First-principles data

Compound  Symmetry  Method  Remark  Calculated energy gap [eV]  observed
Cu3PSe2S2  Pmn21  DD-r2SCANH with spin-orbit coupling  -  1.44  -
Si2BP  I-42d  DFT-HSE06  -  0.95  -
pyrochlore cadmium pyroniobate  -  DD-RSH-CAM with spin-orbit coupling  -  4.19  -
hexagonal NbGeH  P-6m2  DFT-HSE06  -  0.00  -
orthorhombic lithium trisilicate (Li2Si3O7)  Pbcm  DFT-HSE06  -  7.19  -
RbNaMg3O4  Cm  DFT-r2SCAN  -  3.29  -
rhombohedral cerium gallium sulfide Ce6GaS12  R-3  r2SCAN+rVV10  -  0.00  -
rhombohedral aluminium carbide  R-3m  evGW0  -  2.48  band gap 3.0 eV (approximate value)
tetragonal magnesium cadmium zinc selenide Mg2CdZnSe4  I-42m  r2SCAN+rVV10  -  2.23  -
tetragonal neodymium nickel antimonide NdNiSb2  P4/nmm  DFT-r2SCAN  4f levels left out  0.00  -
orthorhombic strontium copper arsenide Sr3Cu4As4  Immm  DFT-r2SCAN  -  0.00  -
Mn3Fe4V6O24  P-1  r2SCAN+U+rVV10  -  1.42  -
orthorhombic SrCaTl intermetallic  Pnma  DFT-PBEsol  -  0.00  -
MgTe2O5  Pbcn  PBE0  -  4.11  -
monoclinic tin(IV) selenide (SnSe2)  P2_1/c  HSE06+D3  -  2.10  SnSe2 (P-3m1): band gap 1.0 eV (n-type)
monoclinic CsPt2Bi2 intermetallic  C2/m  r2SCAN+rVV10  -  0.00  -
orthorhombic molybdenum rhodium silicide MoRhSi  Pnma  DFT-r2SCAN  -  0.00  -
monoclinic lead titanium oxide Pb2Ti3O8  C2/m  DFT-HSE06  -  2.92  -
MgTe  F-43m  DD-RSH-CAM with spin-orbit coupling  -  3.75  band gap 3.6 eV
orthorhombic Na5WO4N  Cmc2_1  DFT-HSE06  -  4.73  -
tetragonal TbAgOS  P4/nmm  DFT-HSE06  4f levels left out  2.20  -
tetragonal barium hafnium titanium oxide Ba8HfTi7O24  I4mm  DFT-HSE06  -  3.35  -
orthorhombic silver niobium selenide AgNb2Se4  Pmc2_1  r2SCAN+rVV10  -  0.07  -
Hf2IrPd3  P4mm  DFT-r2SCAN  -  0.00  -
SnSbSe3  R3m  r2SCAN+rVV10  -  0.00  -
HoScO3  Pnma  DFT-HSE06  4f levels left out  6.39  HoScO3 (Pnma): band gap 5.95 eV (film, ellipsometry)
cubic perovskite strontium germanate  -  PBE0  -  2.80  band gap 2.7 eV (cubic perovskite)
tetragonal AsI7  P-42_1m  DD-RSH-CAM with spin-orbit coupling  -  1.60  -
monoclinic indium selenide In2Se5  C2/m  r2SCAN+rVV10  -  1.06  -
CdSb-type zinc monoarsenide  -  evGW0  -  0.93  band gap 0.9 eV (diffuse reflectance)
Sr6Nb2O11  P1  DFT-HSE06  -  5.05  -
hexagonal SrSb2O(BO3)2  P6_3/m  G0W0 with spin-orbit coupling  -  4.79  -